Calculated properties

| Compound | Symmetry | Theory | Atomic volume [Å³/atom] | measured |
|---|---|---|---|---|
| BaCa6O(PO4)4 | R-3m | r²SCAN | 13.0 | BaCa6O(PO4)4 (C2/m): volume = 13.06 Å³/atom (294 K, diffraction) |
| Fr2AcAgCl6 | Fm-3m, No. 225 | r²SCAN+rVV10 | 34.0 | - |
| Ba2BN2Br | R-3m, No. 166 | r²SCAN+rVV10 | 25.1 | - |
| Sr3YFe2O8 | Cm | r²SCAN+U | 13.1 | - |
| YAg2Al2 | P4/nmm | r²SCAN | 19.8 | - |
| In3O4F | Cc, No. 9 | r²SCAN | 13.4 | - |
| Zr3RuIr2Ga3 | P-62m, No. 189 | r²SCAN | 16.9 | - |
| CoSiC4O4F3 | Cmce | r²SCAN+U+rVV10 | 14.8 | volume = 16.79 Å³/atom (diffraction) |
| CoRhIr4 | Pmmn | r²SCAN | 13.7 | - |
| KRhTeO6 | P312, No. 149 | r²SCAN | 15.5 | - |
| LaCu3Ti4O12 | Im-3, No. 204 | r²SCAN+U | 10.4 | - |
| NbON | P2_1/m, No. 11 | r²SCAN | 10.8 | NbON (P21/c): volume = 10.65 Å³/atom (diffraction) |